chalcopyrite LiGaTe2 (I-42d) by DFT (r2SCAN) -> lattice parameter a 6.376 Å, c-axis lattice parameter 11.82 Å [experiment: a = 6.338, c = 11.701 Å (chalcopyrite, 300 K, powder XRD)]
Cd3S2Te(11-20) surface (P-3m1), 4.0 Å slab by DFT-PBE -> IP 5.73 eV
O5Ti4 (I4/m), nitrogen-for-oxygen substitution (5-fold site), sublattice concentration 1/20 by r2SCAN+D3(BJ)-ATM (remark: doubtful: it includes the strain energy of another functional's geometry) -> ΔE_sub 1.45 eV
As4GaIn3 (P-43m), tin-for-gallium substitution, sublattice concentration 1/4 by DFT-PBEsol (remark: doubtful: it includes the strain energy of another functional's geometry) -> ΔE_sub 0.88 eV
GaAl (Pm), Zn substituting for Al (next to 8 Al and 4 Ga), 1 in 16 by DFT-PBEsol -> lattice parameter a 4.886 Å, lattice constant b 3.011 Å, c-axis lattice parameter 9.432 Å, mean dopant–neighbour distance over the 12 closest atoms 2.857 Å, per-atom volume change ΔV/V0 -0.229 %
rock-salt AgCl (Fm-3m), Ni substituting for Ag, 1 in 16 by DFT-PBEsol -> lattice parameter a 5.427 Å, mean dopant–neighbour distance over the 6 closest atoms 2.468 Å, per-atom volume change ΔV/V0 -0.945 %
InMo3Se3(0001) surface (P63/m), 4.5 Å slab by DFT-PBEsol -> computed band gap 0.00 eV [experiment: bulk InMo3Se3 (P63/m): band gap 0 eV (a metal, no gap)]
scheelite-type O4SiZr by MACE-MPA-0+D3(BJ) (machine-learned potential) -> volume 10.1 Å³/atom [experiment: volume 9.81 Å³/atom (diffraction)]
C5Hf2WZr2 (R-3m), nitrogen-for-carbon substitution (next to 6 Zr), 20% N doping by DFT-PBE -> DOS within ~0.4 eV of EF 0.264 states/eV per atom
defect chalcopyrite CdIn2Te4 by DFT-PBE (remark: doubtful) -> static dielectric constant 13.2
Mo3S5Se (Cm), 2D sheet, 2 monolayers by PBE+D3(BJ) -> mean distance to the closest neighbouring atom 2.414 Å, thickness excluding van der Waals radii 9.383 Å, mean spacing of neighbouring layers 6.087 Å
Ag2Na (P6/mmm), cadmium-for-silver substitution, sublattice concentration 1/18 by DFT (r2SCAN) (remark: doubtful) -> ΔE_sub -0.19 eV
chalcopyrite-type P2SiZn(110) surface, 5.7 Å slab by DFT-PBE -> computed band gap 0.33 eV [experiment: bulk P2SiZn (chalcopyrite, I-42d): band gap 2.07 eV (pseudodirect)]
AuNi2(100) surface (C2/m), 6.5 Å slab by DFT-PBE -> mean distance to the closest neighbouring atom 2.536 Å, slab thickness d between the centres of the outermost atoms 4.396 Å, shortest interatomic distance d_min 2.468 Å
α-As by r2SCAN+D3(BJ) -> volume 21.6 Å³/atom [experiment: volume 21.52 Å³/atom (299 K, diffraction)]
ScGaN2 (P3m1), (11-20) surface, 8.5 Å film by DFT-PBE -> mean distance to the closest neighbouring atom 1.962 Å, slab thickness d between the centres of the outermost atoms 6.964 Å, shortest interatomic distance d_min 1.872 Å